Crystal & Space group & Case & Functional & Remark & Result & measured \\
\hline
TiFe2O5 & C2/c & - & optB88-vdW & - & highest spin magnetic moment among all atomic sites 3.698 μB & - \\
In2Po5 & C2/m & - & rVV10 & without LO-TO splitting & top zone-centre optical mode 156 1/cm & - \\
zinc-blende AlP & F-43m & Ir(Al), 1/27 substitution & DFT-LDA & - & calculated HOMO-LUMO energy gap ΔEHL 0.000 eV & - \\
Cu3CoZr4 & Pmm2 & Zr(Co)^0, 32 atoms per supercell & HSE06 hybrid DFT & - & density of electronic states g(E) within roughly 0.4 eV on either side of the Fermi level 0.757 states/eV per atom & - \\
SnSTe & Imma & V(Sn)^0 (6-fold site), 36-atom supercell, elemental reference states & r2SCAN+rVV10 & doubtful: it includes the strain energy of another functional's geometry & formation enthalpy 2.22 eV & - \\
RuMnScSi2 & I-4m2 & - & HSE06 hybrid DFT & - & density of electronic states g(E) within roughly 0.4 eV on either side of the Fermi level 0.291 states/eV per atom; spin polarization near the Fermi level 7.31 %; highest spin magnetic moment among all atomic sites 3.513 μB & - \\
In2MgPo4 & I-42m & (101) face, thickness t = 11.4 Å & r2SCAN meta-GGA & - & calculated minimum direct band gap 0.919 eV & - \\
Ca3SiO & Imma & - & PBEsol+D3(BJ) & doubtful: the gap is so narrow that the bands may be crossed or inverted & calculated band gap 0.06 eV & band gap 0.87 eV (powder, diffuse reflectance) \\